First-principles data

When ordered Si0.5Ge0.5 in Cm, #8 is calculated with GFN1-xTB (tight binding), the atomic volume is 23 Å3/atom.
When lead titanium oxide in P63/mmc, #194 is calculated with optB88-vdW, the atomic volume is 13 Å3/atom. As measured, PbTiO3 (P4mm) has a volume of 12.63 Å³/atom (diffraction).
When CuCrHfSe4 (copper chromium hafnium selenide) in P2/m, #10 (+1% uniaxial strain along [001]) is calculated with PET-OMat-S (machine-learned potential), the atomic volume is 21 Å3/atom.
We ran LDA on ReMoWO9 (rhenium molybdenum tungsten oxide) in P3m1, #156 and found that its atomic volume is 13 Å3/atom.
We ran PBEsol on ordered Zr0.25Ti0.75Si0.75Ge0.25 in Pm, #6 and found that its atomic volume is 16 Å3/atom.
When smithsonite (ZnCO3) in R-3c (-2% biaxial strain in the (10-10) plane) is calculated with PBE, the atomic volume is 10 Å3/atom. Experiment gives unstrained ZnCO3 (R-3c) a volume of 9.39 Å³/atom (diffraction).
When ordered Hf0.5Zr0.5SiO4 in C2/m, #12 is calculated with PBEsol, the atomic volume is 13 Å3/atom.
We ran optB86b-vdW on Mg1 O1 S1 in R3m, #160 (+1.6% biaxial strain in the (0001) plane) and found that its atomic volume is 15 Å3/atom.
We ran vdW-DF on magnesium metavanadate in C2/m, #12 (at 2 GPa) and found that its atomic volume is 12 Å3/atom. In the lab, MgV2O6 (C2/m) at ambient pressure shows a volume of 11.28 Å³/atom (diffraction).
We ran PBE on C1 Si3 in P-3m1, #164 and found that its atomic volume is 15 Å3/atom.
We ran optB88-vdW on spinel CdSc2S4 and found that its atomic volume is 23 Å3/atom.
We ran LDA on alpha-cristobalite silicon dioxide in P41212, #92 and found that its atomic volume is 12 Å3/atom. Measurements on it find a volume of 14.11 Å³/atom (10 K, diffraction).
When Hf3SSe5 in P3m1 is calculated with PET-OMAD-S+D3(BJ) (machine-learned potential), the atomic volume is 22 Å3/atom.
When elemental tin in Pm-3m, #221 is calculated with rev-vdW-DF2, the atomic volume is 29 Å3/atom. Measurements on Sn (I41/amd) find a volume of 27.06 Å³/atom (298 K, diffraction).
When BC8 carbon is calculated with WC, the atomic volume is 6 Å3/atom. As measured, C (Fd-3m) has a volume of 5.67 Å³/atom (323 K, diffraction).
When Ge4 Si7 Sn1 in Cm, #8 (+0.75% uniaxial strain along [010]) is calculated with PBE, the atomic volume is 23 Å3/atom.
When ordered BaZr0.5Ti0.5O3 in Fm-3m, #225 (-0.5% uniaxial strain along [111]) is calculated with PBE, the atomic volume is 14 Å3/atom.
We ran MACE-MPA-0 (machine-learned potential) on ordered Hf0.5Ti0.5N in P-6m2, #187 and found that its atomic volume is 11 Å3/atom.
We ran PET-OMat-S (machine-learned potential) on ordered Ge0.25Si0.75 in P21/m, #11 (at 3 GPa) and found that its atomic volume is 20 Å3/atom.
When ZnCdGe2O6 in R3 is calculated with LDA, the atomic volume is 10 Å3/atom.
We ran PBEsol on Ba2ZrRuO6 (barium zirconium ruthenium oxide) in P4/mmm, #123 and found that its atomic volume is 14 Å3/atom.
When ordered GeSe0.75Te0.25 in Pm, #6 (-3.6% biaxial strain in the (001) plane) is calculated with rev-vdW-DF2, the atomic volume is 24 Å3/atom.
When C1 Ge4 Si5 in R3m, #160 is calculated with PBEsol, the atomic volume is 19 Å3/atom.
When TiIrO4 (titanium iridium oxide) in Pmmm, #47 (-1% uniaxial strain along [010]) is calculated with MACE-MPA-0 (machine-learned potential), the atomic volume is 11 Å3/atom.